Calculated properties

PBEsol predicts that the (11-20) surface of NaSnS2 in R-3m (7.7 Å film) has a VBM depth below vacuum of 4.88 eV.
r2SCAN+D3(BJ) gives a nanosheet of ordered GaSe0.5S0.5 in R3m (thickness of 4 layers) (remark: doubtful) a VBM depth below vacuum of 6.03 eV.
rev-vdW-DF2 gives a nanosheet of alpha-SnS in Pnma (thickness of 5 layers) a VBM depth below vacuum of 4.60 eV. As measured, SnS (Pnma) has an ionisation energy of 4.71 eV (single crystal, 300 K, XPS).
HSE06@PBE predicts that the (001) surface of NaLaO2 in I41/amd (11.4 Å film) has a VBM depth below vacuum of 4.26 eV.
PBE gives the (110) surface of BaSrF2Cl2 in Imma (8.6 Å thick film) a VBM depth below vacuum of 6.47 eV.
HSE06 gives a nanosheet of SnBiSbTe4 in R-3m (layer count 1) (remark: doubtful: the step to a band edge, which was taken from another method's bands, may not hold here) a VBM depth below vacuum of 5.20 eV.
LDA predicts that the (11-20) surface of ordered MgS0.25Se0.75 in R3m (6.2 Å thick film) has a VBM depth below vacuum of 6.14 eV.
PBEsol predicts that the (110) surface of zinc-blende SnC in F-43m (7.2 Å film, hydrogen-capped) has a VBM depth below vacuum of 4.54 eV.
revTPSS gives the (100) surface of indium gallium arsenide In2GaAs3 in I-4m2 (8.4 Å thick film) a VBM depth below vacuum of 4.89 eV.
PBE gives a nanosheet of ordered W0.5Mo0.5O3 in Pm (thickness of 2 layers) (remark: doubtful) a VBM depth below vacuum of 7.57 eV.
HSE06@PBE predicts that the (010) surface of monoclinic ZrO2 in P2_1/c (10.5 Å thick film) has a VBM depth below vacuum of 4.85 eV.
r2SCAN+D3(BJ) predicts that the (100) surface of indium gallium aluminum nitride InGaAl2N4 in I-4 (11.3 Å thick film) has a VBM depth below vacuum of 5.05 eV.
PBE+D3(BJ) predicts that a nanosheet of ordered Hf0.8Zr0.2Se2 in C2/m (layer count 1) has a VBM depth below vacuum of 5.47 eV.
PBE gives the (0001) surface of alpha-Al2O3 (4.4 Å thick film) a VBM depth below vacuum of 5.54 eV.
PBE gives the (10-10) surface of cobalt fluoride CoF3 in R-3c (5.9 Å thick film) (remark: not the ground state) a VBM depth below vacuum of 7.93 eV.
PBEsol gives the (100) surface of indium gallium aluminum antimonide InGaAlSb3 in Imm2 (8.9 Å thick film) a VBM depth below vacuum of 4.62 eV.
PBEsol+D3(BJ) predicts that the (010) surface of In3P2Sb in Imm2 (19.3 Å film) has a VBM depth below vacuum of 4.47 eV.
PBE gives the (11-20) surface of ordered Mg0.5Zn0.5O in P3m1 (8.2 Å thick film) a VBM depth below vacuum of 5.45 eV.
r2SCAN predicts that the (11-20) surface of Ga2Al3As4Sb in R3m (8.2 Å thick film) has a VBM depth below vacuum of 5.30 eV.
HSE06@PBE gives a nanosheet of BiTeI in P3m1 (layer count 1) (remark: doubtful) a VBM depth below vacuum of 6.27 eV.
PBEsol gives the (001) surface of perovskite LaScO3 (8.5 Å thick film) a VBM depth below vacuum of 5.68 eV.
revPBE+D3(BJ) predicts that a nanosheet of indium selenide InSe in R3m (thickness of 2 layers) has a VBM depth below vacuum of 5.55 eV.
LDA predicts that a nanosheet of W3S4Se2 in Cm (thickness of 4 layers) (remark: doubtful) has a VBM depth below vacuum of 4.35 eV.
PBE gives the (110) surface of orthorhombic tridymite (SiO2) in C222_1 (4.4 Å thick film) a VBM depth below vacuum of 8.32 eV. In experiments on SiO2 (amorphous), the ionisation energy is 9.4 eV.
r2SCAN predicts that neutral Te on the Se site (site 2 of 3) in a sheet of InSb3Se3Te3 (periodic cell with 20 atoms) has a VBM depth below vacuum of 5.26 eV.
PBE predicts that a nanosheet of molybdenum tungsten sulfide MoW2S6 in Cm (thickness of 2 layers) has a VBM depth below vacuum of 5.27 eV.
PBE+D3(BJ) gives a nanosheet of rhombohedral WS2 (thickness of 2 layers) (remark: doubtful) a VBM depth below vacuum of 5.19 eV. In experiments on WS2 (R3m), the ionisation energy is 5.74 eV (film, 1 layer).
PBEsol gives the (11-20) surface of strontium aluminum silicide SrAl2Si2 in P-3m1 (8.4 Å thick film) a VBM depth below vacuum of 3.67 eV.
PBEsol+D3(BJ) gives a nanosheet of cadmium chloride CdCl2 in R-3m (thickness of 4 layers) a VBM depth below vacuum of 7.90 eV.
PBEsol predicts that the (11-20) surface of B3BiAsSb in P3m1 (7.3 Å thick film) has a VBM depth below vacuum of 4.66 eV.
PBEsol gives the (11-20) surface of ordered Sn0.5Ge0.5 in P3m1 (hydrogen-terminated film, 4.3 Å thick) a VBM depth below vacuum of 4.94 eV.
LDA predicts that the (11-20) surface of LiBC in P6_3/mmc (4.1 Å thick film) has a VBM depth below vacuum of 4.05 eV.